Simulation summary

- ordered Mg0.5Cd0.5Cr2Se4 [F-43m, no. 216], moments aligned ferromagnetically: PBEsol cell length a 10.64 Å, volumetric mass density 5.381 g cm⁻³, average distance from each atom to its closest neighbor 2.523 Å
- ScSn3Si4 [Pm-3m, no. 221]: PBE cell length a 5.630 Å, volumetric mass density 4.777 g cm⁻³, average distance from each atom to its closest neighbor 2.815 Å, shortest Sc–neighbor distance in the first coordination shell 2.815 Å, d_max from Sc to its first coordination shell 2.815 Å
- AgCrSe2 [R3m], spins ferromagnetic: PBEsol cell length a 3.683 Å, lattice constant c 20.68 Å, volumetric mass density 6.518 g cm⁻³, average distance from each atom to its closest neighbor 2.506 Å [experimental value: AgCrSe2 (R3m): a = 3.68, c = 21.217 Å (powder X-ray diffraction)]
- Sr3CoTaO7 [Aea2]: PBE+U cell length a 5.588 Å, unit-cell edge length b 5.588 Å, lattice constant c 21.59 Å
- ordered Sn0.25Ge0.375Si0.375 [Cm, no. 8], ε_[001] = -0.8%, uniaxial: r2SCAN cell length a 13.70 Å, unit-cell edge length b 4.086 Å, lattice constant c 7.078 Å, volumetric mass density 4.593 g cm⁻³, average distance from each atom to its closest neighbor 2.467 Å, shortest Sn–neighbor distance in the first coordination shell 2.559 Å
- TaMoSSe3 [P3m1]: PBE+D3(BJ) cell length a 3.321 Å, lattice constant c 12.47 Å, volumetric mass density 7.607 g cm⁻³, average distance from each atom to its closest neighbor 2.517 Å, shortest Ta–neighbor distance in the first coordination shell 2.458 Å, d_max from Ta to its first coordination shell 2.588 Å
- IrNiSi2 [Pmn21, no. 31], -1.5% (001) biaxial strain: PBE cell length a 3.424 Å, unit-cell edge length b 5.187 Å, lattice constant c 6.010 Å, volumetric mass density 9.554 g cm⁻³, average distance from each atom to its closest neighbor 2.360 Å, shortest Si–neighbor distance in the first coordination shell 2.352 Å
- Ti4CrMoN6 [C2/m, no. 12], ε_[100] = +3.6%, uniaxial: PBEsol cell length a 5.328 Å, unit-cell edge length b 8.817 Å, lattice constant c 5.095 Å, volumetric mass density 6.248 g cm⁻³, average distance from each atom to its closest neighbor 2.079 Å, shortest Mo–neighbor distance in the first coordination shell 2.143 Å
- ditantalum pentoxide [Pmm2, no. 25], ε_[010] = +0.8%, uniaxial: PBE cell length a 3.868 Å, unit-cell edge length b 7.476 Å, lattice constant c 6.210 Å, volumetric mass density 8.173 g cm⁻³, average distance from each atom to its closest neighbor 1.951 Å, shortest O–neighbor distance in the first coordination shell 1.926 Å [experimental value: unstrained Ta2O5 (phase not stated): density 8.2 g/cm³ (given as specific gravity)]
- TlGaPAs [Pmm2]: PBEsol cell length a 4.081 Å, unit-cell edge length b 4.123 Å, lattice constant c 5.884 Å, volumetric mass density 6.374 g cm⁻³, average distance from each atom to its closest neighbor 2.466 Å, shortest Ga–neighbor distance in the first coordination shell 2.405 Å
- A15 Nb3Si [Pm-3n, no. 223]: r2SCAN cell length a 5.095 Å, volumetric mass density 7.703 g cm⁻³, average distance from each atom to its closest neighbor 2.623 Å, shortest Nb–neighbor distance in the first coordination shell 2.548 Å, d_max from Nb to its first coordination shell 3.120 Å [experimental value: a = 5.091 Å (X-ray diffraction); Nb3Si (Ni3P type): density 7.3 g/cm³]
- GaYSb2 [P3m1, no. 156]: PBE cell length a 4.573 Å, lattice constant c 7.994 Å, volumetric mass density 4.613 g cm⁻³, average distance from each atom to its closest neighbor 2.786 Å